Formula & Space group & System & Method & Remark & Atomic volume [Å³ per atom] & measured \\
\hline
trigonal Al2ScSi2 & P-3m1, #164 & - & DFT-PBEsol & - & 18 & - \\
tetragonal AlMgCa & P4/nmm, #129 & at p = 2 GPa & DFT-PBEsol & - & 24 & - \\
tetragonal beryllium oxide & P42/mnm, #136 & uniaxial [110] strain of +2% & MS0 & - & 7 & unstrained BeO (P42/mnm): volume = 6.97 Å³/atom (diffraction) \\
trigonal Au3KS2 & P-3m1, #164 & - & DFT-r2SCAN & - & 27 & - \\
orthorhombic Pd2B & Pnnm, #58 & uniaxial [001] strain of -1% & DFT-r2SCAN & - & 13 & unstrained Pd2B (Pnnm): volume = 12.47 Å³/atom (diffraction) \\
tetragonal TaTlK2Se4 & I-42m, #121 & - & DFT-r2SCAN & - & 32 & - \\
Ra2ZrTiO6 & Fm-3m & - & PET-MAD-S 1.6 (machine-learned potential) & - & 14 & - \\
chalcopyrite silver aluminium sulfide & I-42d, #122 & at p = 1.5 GPa & AM05 & - & 20 & AgAlS2 (I-42d) at ambient pressure: volume = 20.80 Å³/atom (diffraction) \\
face-centered cubic platinum & - & +1% (110) biaxial strain & GFN1-xTB (tight binding) & - & 17 & unstrained Pt (Fm-3m): volume = 15.08 Å³/atom (diffraction) \\
monoclinic Ga3Ca2Ge & Cm, #8 & - & r2SCAN+D3(BJ) & - & 21 & - \\
IrCuIn2 & Pmmm & - & DFT-PBEsol & - & 17 & - \\
monoclinic Cs3Fr3H2F4 & C2/m, #12 & - & DFT-PBEsol & - & 29 & - \\
monoclinic Zn2Cd2Se3Te & C2, #5 & - & Stillinger-Weber (force field) & - & 27 & - \\
trigonal VHfI6 & P-31m, #162 & - & DFT (LDA) & not the ground state & 33 & - \\
orthorhombic AlGa4Sb3As2 & Imm2, #44 & - & MACE-MPA-0 (machine-learned potential) & - & 27 & - \\
orthorhombic Al4MoTi & Amm2, #38 & - & r2SCAN+SOC & - & 15 & - \\
trigonal Nb3WSSe7 & P3m1, #156 & - & r2SCAN+D3(BJ) & - & 21 & - \\
orthorhombic VZr2B4 & Immm, #71 & - & PET-OMAD-S (machine-learned potential) & - & 11 & - \\
cubic La3CdO & Pm-3m, #221 & uniaxial [110] strain of +1% & optB88-vdW & - & 26 & - \\
cubic copper germanide & Pm-3m, #221 & - & vdW-DF3-opt2 & - & 12 & - \\
Sn2ZrSe6 & R-3 & - & r2SCAN+D3(BJ) & - & 26 & - \\
orthorhombic InCuNi & Amm2, #38 & - & OFR2 & - & 16 & - \\
tetragonal TiHfSi2O8 & I-4m2, #119 & - & DFT-PBEsol & - & 10 & - \\
TiS & P-6m2 & - & MACE-MPA-0 (machine-learned potential) & - & 15 & TiS (R-3m): volume = 14.86 Å³/atom (diffraction) \\